Simulation summary

| compound | space group | system | theory | remark | result | measured |
|---|---|---|---|---|---|---|
| ordered W$_{0.5}$Mo$_{0.5}$Te$_2$ | - | Sb substituting for Te (site 2 of 4) in a sheet, 1 in every 24 substituted | PBE | - | density of states within about 0.4 eV of the Fermi level 0.289 states/eV per atom | - |
| rock salt sodium chloride | - | neutral Na vacancy, 32-atom host supercell | PBE | - | mean outward shift of the defect site's first shell of neighbours 0.104 Å; largest shift of a host atom 0.107 Å | - |
| RuNiAl$_2$ | #123 | Cu substituting for Ru, 1 in every 8 substituted | WC | - | density of states within about 0.4 eV of the Fermi level 0.370 states/eV per atom | - |
| ThCr2Si2-type BaPd$_2$As$_2$ | #139 | - | PBE | - | lattice constant a 4.523 Å; lattice constant c 10.64 Å; density 7.627 g/cm³; mean distance to the nearest neighbour 2.769 Å; shortest distance between two atoms 2.589 Å | a = 4.489, c = 10.322 Å (ThCr2Si2-type tetragonal, single crystal, 300 K, powder X-ray diffraction) |
| Pb$_6$S$_5$Se | #12 | - | LAK | doubtful: it includes the strain energy of another functional's geometry | formation energy -0.77 eV/atom | - |
| NbSe2 | P63/mmc | sheet, 3 layers | PBE | - | work function 5.05 eV | - |
| nickel arsenide (NiAs) | #8 | - | PBEsol | - | density of states within about 0.4 eV of the Fermi level 0.550 states/eV per atom | - |
| Ti$_4$TaNbMoAl$_9$ | #47 | - | r2SCAN+rVV10 | - | density of states within about 0.4 eV of the Fermi level 0.555 states/eV per atom | - |
| wurtzite zinc selenide | #186 | (10-10)-oriented surface, film thickness 3.4 Å | rev-vdW-DF2 | - | electron affinity 3.60 eV | ZnSe (cubic, F-43m): electron affinity 4.09 eV |
| LuGa3 | Pm-3m | (111) surface, 9.6 Å film | r2SCAN+rVV10 | - | work function 4.19 eV | - |
| PdSe2 | Pa-3 | (010) surface, 12.5 Å film | PBEsol | - | work function 4.91 eV | PdSe2 (puckered pentagonal layered, Pbca): work function 4.88 eV (film, 20 layers, Kelvin probe force microscopy) |
| HfTiS4 | Pc | (010) surface, 17.9 Å film | PBEsol | - | ionization potential 5.92 eV | - |
| HfTi$_2$Ta$_2$NbN$_6$ | #25 | - | PBE | - | density of states within about 0.4 eV of the Fermi level 0.418 states/eV per atom | - |
| CdCl2 | R-3m | neutral Cd vacancy, 48-atom cell | r2SCAN+D3(BJ) | - | mean outward shift of the defect site's first shell of neighbours 0.001 Å; largest shift of a host atom 0.053 Å | - |
| ordered Ga$_{0.6}$Al$_{0.4}$As$_{0.8}$Sb$_{0.2}$ | #160 | - | PET-OMAD-S (machine-learned potential) | - | bulk modulus 60 GPa | - |
| K$_4$ZnP$_2$ | #166 | Si substituting for P, 1 in every 8 substituted | HSE06 | - | computed gap between filled and empty levels 0.769 eV; largest spin moment on one atom 0.188 μB | - |
| Te5Se | P2 | Sb substituting for Te (site 3 of 3), 1 in 20 | PET-OMat-S+D3(BJ) (machine-learned potential) | - | substitution energy -0.14 eV | - |
| ordered In$_{1.5}$Ga$_{0.5}$O$_3$ | #146 | - | GW (G0W0@PBE) | - | computed band gap 2.58 eV | - |
| TiSn2SiO8 | P3m1 | - | r2SCAN | doubtful: it includes the strain energy of another functional's geometry | formation energy -2.23 eV/atom | - |
| In$_4$GaAlAs$_6$ | #1 | neutral antisite Al on the In sublattice (site 3 of 4), 24-atom host supercell | PBEsol0 | - | computed widest gap near the Fermi level 1.636 eV; computed gap between filled and empty levels 1.636 eV | - |
| HfZrC2 | P4/mmm | (110) surface, 9.3 Å film | PBE | - | density of states within about 0.2 eV of the Fermi level 0.139 states/eV per atom | - |
| GeSb$_2$Se$_4$ | #160 | sheet, 2-layer-thick film | LDA | - | computed band gap 0.00 eV | - |
| Co$_3$Fe$_2$Ni | #25 | - | PBEsol | - | volume 10.7 Å³/atom | - |
| MnP-type ruthenium monophosphide | - | (100)-oriented surface, film thickness 5.5 Å | PET-MAD-S 1.6 (machine-learned potential) | - | surface energy 2.25 J/m2 | - |
| Ni$_3$Au$_2$ | #166 | - | PBEsol | - | formation energy 0.19 eV/atom | - |
| AgInCl4 | C2/m | sheet, 1 layer | HSE06 | - | ionization potential 7.63 eV | - |
| magnesium germanium nitride (MgGeN$_2$) | #160 | neutral Ge self-interstitial, 28-atom host supercell | PBE0@PBE | - | computed widest gap near the Fermi level 2.653 eV; computed gap between filled and empty levels 2.653 eV | MgGeN2 (Pna21): band gap 4.28 eV (film, optical transmittance) |
| ZrHf3O8 | C222 | - | MACE-MPA-0 (machine-learned potential) | - | volume 14.4 Å³/atom | - |
| AlIn3P2AsSb | Pmm2 | - | PBEsol | - | mean distance from Al to its 4 nearest neighbours 2.513 Å | - |
| MnP-type platinum silicide | - | (010)-oriented surface, film thickness 3.6 Å | PBE | - | surface energy 1.08 J/m2 | - |
| Cu$_2$ZnGeTe$_4$ | #82 | Al substituting for Zn, 1 in every 5 substituted | r2SCAN | - | lattice constant a 6.039 Å; lattice constant c 12.02 Å; mean distance from the doped site to its 4 nearest neighbours 2.647 Å; change in volume per atom 0.739 % | - |
| ordered Ta$_{0.25}$Nb$_{0.75}$O$_2$ | #65 | neutral Nb vacancy (site 2 of 2), 24-atom host supercell | r2SCAN | - | density of states within about 0.4 eV of the Fermi level 0.215 states/eV per atom | - |